MACE-MPA-0 (machine-learned potential) predicts that K2InGaSe4 (I-42m) has a softest optical mode frequency at q = 0 (negative if unstable) of 35.71 cm-1.
PET-MAD-S 1.6 (machine-learned potential) gives LiFeP (P4/nmm) (+1.5% uniaxial strain along [001]) a softest optical mode frequency at q = 0 (negative if unstable) of 246.4 cm-1.
MACE-MPA-0 (machine-learned potential) predicts that BiSbAs2O10 (P-1) has a softest optical mode frequency at q = 0 (negative if unstable) of 57.85 cm-1.
PET-MAD-S 1.6 (machine-learned potential) predicts that Na2SrPbS4 (I-42m) has a softest optical mode frequency at q = 0 (negative if unstable) of 58.47 cm-1.
r2SCAN meta-GGA predicts that SnSi5Ge6 (C2) has a softest optical mode frequency at q = 0 (negative if unstable) of 82.32 cm-1.
GGA-PBEsol gives InGaAl2N4 (Pm) (+1.5% uniaxial strain along [100]) a softest optical mode frequency at q = 0 (negative if unstable) of 115.9 cm-1, an ε_∞ (isotropic average) of 5.709 and a zero-frequency electronic refractive index (directional average) of 2.389.
MACE-MPA-0 (machine-learned potential) gives IrNi3Si8 (P4/mmm) a softest optical mode frequency at q = 0 (negative if unstable) of 71.31 cm-1.
PET-MAD-S 1.6 (machine-learned potential) predicts that InAlAsBi (P3m1) has a softest optical mode frequency at q = 0 (negative if unstable) of 38.96 cm-1.
PET-OMat-S+D3(BJ) (machine-learned potential) gives 2H-WSe2 (P6_3/mmc) (-2.4% equibiaxial strain in (0001)) a softest optical mode frequency at q = 0 (negative if unstable) of 21.83 cm-1.
PET-OMat-S (machine-learned potential) predicts that Al2AsSb (P3m1) (-2% equibiaxial strain in (0001)) has a softest optical mode frequency at q = 0 (negative if unstable) of 54.51 cm-1.
CHGNet 0.3.0 (machine-learned potential) gives Pr2PdO4 (I4/mmm) a softest optical mode frequency at q = 0 (negative if unstable) of -219.8 cm-1.
GFN1-xTB (tight binding) gives Ga2AlAs3 (P3m1) (under uniaxial strain of -1% in the [11-20] direction) a softest optical mode frequency at q = 0 (negative if unstable) of 41.91 cm-1.
vdW-DF-C09 predicts that HfPtS4 (P2/m) has a softest optical mode frequency at q = 0 (negative if unstable) of -86.54 cm-1.
GGA-PBEsol predicts that WC-type VC (-2% equibiaxial strain in (0001)) has a softest optical mode frequency at q = 0 (negative if unstable) of 511.0 cm-1.
PET-OMat-S (machine-learned potential) gives RbAgI2 (P-3m1) a softest optical mode frequency at q = 0 (negative if unstable) of 29.20 cm-1.
DFT-LDA predicts that CeO2 (I4_1/amd) has a softest optical mode frequency at q = 0 (negative if unstable) of 111.1 cm-1 and an ε_∞ (isotropic average) of 5.774. Experimentally, CeO2 (Fm-3m) has an electronic permittivity of 5.31 (single crystal, transmissivity and reflectivity).
GGA-PBE predicts that FeIr3 (Pm-3m) (remark: not the ground state) has a softest optical mode frequency at q = 0 (negative if unstable) of 92.66 cm-1.
MACE-MPA-0 (machine-learned potential) predicts that Ge3Si3N8 (Cc) has a softest optical mode frequency at q = 0 (negative if unstable) of 128.1 cm-1.
PET-MAD-S 1.6 (machine-learned potential) predicts that In2GaAlSb4 (Cm) has a softest optical mode frequency at q = 0 (negative if unstable) of 31.65 cm-1.
GGA-PBEsol gives Au3Cu (Pm-3m) (under uniaxial strain of +2% in the [001] direction) a softest optical mode frequency at q = 0 (negative if unstable) of 83.22 cm-1.
GGA-PBEsol predicts that InAlO3 (Cm) has a softest optical mode frequency at q = 0 (negative if unstable) of 97.55 cm-1.
RPBE gives AgIn (P-6m2) a softest optical mode frequency at q = 0 (negative if unstable) of 61.16 cm-1.
GGA-PBEsol gives wurtzite ZnSe (P6_3mc) a softest optical mode frequency at q = 0 (negative if unstable) of 53.30 cm-1.
WC predicts that rhombohedral Sb (+0.75% equibiaxial strain in (0001)) has a softest optical mode frequency at q = 0 (negative if unstable) of 81.63 cm-1.
PET-OMat-S+D3(BJ) (machine-learned potential) predicts that a two-dimensional (2D) nanosheet of ZrS2 (+3% equibiaxial in-plane strain) has a softest optical mode frequency at q = 0 (negative if unstable) of 126.9 cm-1.
MACE-MPA-0 (machine-learned potential) gives PbAs2Sb2O9 (I4/mmm) a softest optical mode frequency at q = 0 (negative if unstable) of -267.4 cm-1.
Stillinger-Weber (force field) predicts that HgCd4Te5 (I-4) has a softest optical mode frequency at q = 0 (negative if unstable) of 63.84 cm-1.
CHGNet 0.3.0 (machine-learned potential) gives BaCaFeNbO6 (F-43m) (remark: not the ground state) a softest optical mode frequency at q = 0 (negative if unstable) of -178.0 cm-1.
r2SCAN+D3(BJ) gives rock-salt LiCl (Fm-3m) (-1% equibiaxial strain in (001)) (remark: doubtful) a softest optical mode frequency at q = 0 (negative if unstable) of 248.4 cm-1.
GFN1-xTB (tight binding) predicts that NiSi2 (Fm-3m) (at 4 GPa) has a softest optical mode frequency at q = 0 (negative if unstable) of 195.5 cm-1.
PW91 predicts that rutile-type MnF2 (+1.2% equibiaxial strain in (001)) (remark: not the ground state) has a softest optical mode frequency at q = 0 (negative if unstable) of -73.94 cm-1.
r2SCAN meta-GGA predicts that YAlO3 (Pm-3m) (fixed LaAlO3 cell) has a softest optical mode frequency at q = 0 (negative if unstable) of -140.5 cm-1.